## 1L HfSe2 in contact with Al(110)
r2SCAN+rVV10 results
VL shift on addition of the two-dimensional layer: 0.827 eV

## rhombohedral AuOF (space group R-3, rhombohedral), chlorine-for-oxygen substitution (Cl_O)
hybrid DFT (HSE06) results
(0/−1) defect level above the top of the valence band: 2.70 eV
(0/−1) defect level below the bottom of the conduction band: 0.52 eV

## Mg0.875Mn0.125Te (space group P6_3mc, hexagonal), disordered solid solution
hybrid DFT (HSE06) results
computed band gap: 3.3 eV

## tetragonal Co2IrGa3 (space group P4/mmm, tetragonal)
r2SCAN + spin-orbit coupling results
mL(Co) with spins along the a direction: 0.031 μB

## tetragonal ZrVGe (space group P4/nmm, tetragonal)
r2SCAN + spin-orbit coupling results
magnetic anisotropy constant K: 0.063 MJ/m³
anisotropy energy E_ani: 0.020 meV per magnetic atom

## orthorhombic Ga2Te5 (digallium pentatelluride) (space group Cmc2_1, orthorhombic)
r2SCAN+rVV10 results
computed band gap in the presence of spin-orbit coupling: 0.84 eV
computed direct band gap with SOC: 0.88 eV
observed: Ga2Te5 (I4/m): smallest direct gap = 1.36 eV (film, optical absorption corrected for scattering)

## monoclinic CrSbS3 (chromium antimony trisulfide) (space group P2_1/m, monoclinic)
r2SCAN + spin-orbit coupling results
mL(Cr) with the spin axis along [1 0 0.83]: -0.016 μB
mL(Sb) with the spin axis along [1 0 0.83]: -0.002 μB
mL(Cr) with the spin axis along [1 0 −0.63]: -0.017 μB
mL(Sb) with the spin axis along [1 0 −0.63]: -0.004 μB

## interface between amorphous Al0.9Ca0.1O1.45 and 4H-SiC
DFT (r2SCAN) results
remark: a learned potential made the glass
density of the dielectric: 2.934 g/cm3
insulator ε∞: 2.705

## amorphous Fe85P15
DFT (r2SCAN) results
remark: a learned potential made the glass
elastic modulus: 131.008 GPa

## rhombohedral Cs2Cd3ScF12 (space group R-3m, rhombohedral)
DFT (r2SCAN) results
TC: 29 K
total magnon bandwidth W_mag: 1340 meV

## chromium germanium carbide MAX phase
DFT (r2SCAN) results
lowest-energy plasmon: 19.28 eV
width of the hyperbolic region: 0.00 eV

## Te2SeO7 (space group Pmn21), interstitial Cu, in equilibrium with the phases into which the crystal would decompose
r2SCAN+rVV10 with HSE06 band edges results
remark: further charges may be stable
defect formation energy of the +1 charge state for EF at the valence band edge: -0.26 eV

## orthorhombic Sr2BiGaS5 (space group Cmc2_1, orthorhombic)
r2SCAN+rVV10 results
square root of the per-axis mean-square displacement (MSD) of Sr at 0 K: 0.045 Å
square root of the per-axis mean-square displacement (MSD) of Bi at 0 K: 0.035 Å
square root of the per-axis mean-square displacement (MSD) of Ga at 0 K: 0.044 Å
square root of the per-axis mean-square displacement (MSD) of S at 0 K: 0.054 Å

## HfZrO4 (HZO) (space group P2_1, monoclinic), zirconium vacancy (V_Zr)
r2SCAN with HSE06 band edges results
(+1/0) defect level above the top of the valence band: 1.06 eV
(+1/0) defect level below the bottom of the conduction band: 4.65 eV
(0/−1) defect level above the top of the valence band: 1.36 eV
(0/−1) defect level below the bottom of the conduction band: 4.34 eV
(−1/−2) defect level above the top of the valence band: 1.71 eV
(−1/−2) defect level below the bottom of the conduction band: 4.00 eV

## a-HfO2, copper-for-hafnium substitution (Cu_Hf)
hybrid DFT (HSE06) results
remark: this method failed its lab check; a learned potential made the glass
site-to-site spread (1σ) of the (-1/-2) transition level above the valence band maximum: 0.32 eV
site-to-site spread (1σ) of the (-2/-3) transition level above the valence band maximum: 0.44 eV

## tetragonal Ca2Pd4AuSn3 (space group P-4m2, tetragonal), Au-197 Moessbauer spectrometry
DFT (r2SCAN) results
nuclear quadrupole splitting of Au: -0.08 mm/s

## AgScP2O7 (space group C2)
DFT (r2SCAN) results
square root of the per-axis mean-square displacement (MSD) of Ag at 298 K: 0.162 Å
square root of the per-axis mean-square displacement (MSD) of Sc at 298 K: 0.071 Å
square root of the per-axis mean-square displacement (MSD) of P at 298 K: 0.069 Å
square root of the per-axis mean-square displacement (MSD) of O at 298 K: 0.096 Å

## zirconium-titanium-boron metallic glass (63 at.% Zr, 17 at.% Ti and 20 at.% B)
DFT (r2SCAN) results
remark: a learned potential made the glass; the density missed its lab check
mean coordination by solid-angle shells: 11.810
mean bond length by solid-angle shells: 2.966 Å

## tetragonal TiVCo2 (space group P4/mmm, tetragonal)
r2SCAN + spin-orbit coupling results
orbital magnetic moment of vanadium with spins along c: 0.004 μB
mL(Ti) with spins along the a direction: -0.011 μB

## tetragonal La2Co2O3Se2 (space group I4/mmm, tetragonal)
hybrid DFT (HSE06) results
computed band gap: 3.3 eV
observed: optical gap = 1.4 eV (powder, absorption onset)

## orthorhombic SrCaSn (space group Pnma, orthorhombic), boron-for-tin substitution (B_Sn)
hybrid DFT (HSE06) results
(0/−1) defect level above the top of the valence band: 0.39 eV
(0/−1) defect level below the bottom of the conduction band: 0.29 eV

## tetragonal Ba2SrBN3 (space group P4/mmm, tetragonal)
HSE06 + spin-orbit coupling results
intrinsic Saa(900 K): -692 uV/K
thermopower S (undoped, c direction, 900 K): 566 uV/K

## orthorhombic Mg8IrPd2 (space group Immm, orthorhombic), Ir-193 Moessbauer spectrometry
DFT (r2SCAN) results
nuclear quadrupole splitting of Ir: -2.09 mm/s
Vzz(Ir): -13.5 ×10²¹ V/m²
EFG asymmetry (Ir): 0.10

## AuInSn (space group P42/mmc), 197Au Mössbauer spectrum
DFT (r2SCAN) results
nuclear quadrupole splitting of Au: 0.14 mm/s
Vzz(Au): 1.34 ×10²¹ V/m²
EFG asymmetry (Au): 0.01

## VSn2 (space group Fddd)
DFT (r2SCAN) results
lowest-energy plasmon: 15.20 eV

## orthorhombic AcZrAsO2 (space group Cmcm, orthorhombic)
DFT (r2SCAN) results
EFG asymmetry (As): 0.02

## orthorhombic La3AuO (space group Pnma, orthorhombic)
r2SCAN+rVV10 results
Vzz(Au): 18.9 ×10²¹ V/m²
EFG asymmetry (Au): 0.63
size of the Au NMR quadrupolar coupling CQ: 249 MHz
highest zero-field quadrupole resonance frequency of the Au nuclei: 133 MHz

## trigonal CsRbBiF6 (space group P-31c, trigonal)
DFT (r2SCAN) results
energy above hull (E_hull): 74 meV per atom
cohesive energy per atom: 3.60 eV atom⁻¹
ρ: 4.08 g/cm3
formation enthalpy with spin-orbit coupling: -2.540 eV atom⁻¹

## amorphous Al2O3 on GaSb
DFT (r2SCAN) results
remark: a learned potential made the glass; this method failed its lab check
density of the dielectric: 3.015 g/cm3
insulator ε∞: 2.713

## orthorhombic Sr2GaSbSe5 (space group Cmc2_1, orthorhombic)
r2SCAN+rVV10 results
square root of the per-axis mean-square displacement (MSD) of Sr at 298 K: 0.116 Å
square root of the per-axis mean-square displacement (MSD) of Ga at 298 K: 0.104 Å
square root of the per-axis mean-square displacement (MSD) of Sb at 298 K: 0.110 Å
square root of the per-axis mean-square displacement (MSD) of Se at 298 K: 0.109 Å

## IrGa (space group C2/m)
DFT (r2SCAN) results
Vzz(Ir): 3.28 ×10²¹ V/m²
EFG asymmetry (Ir): 0.03
size of the Ir NMR quadrupolar coupling CQ: 64.8 MHz
highest zero-field quadrupole resonance frequency of the Ir nuclei: 32.4 MHz

## skutterudite iridium triantimonide, on the r2SCAN structure
G0W0@HSE06 results
computed Eg^dir: 0.62 eV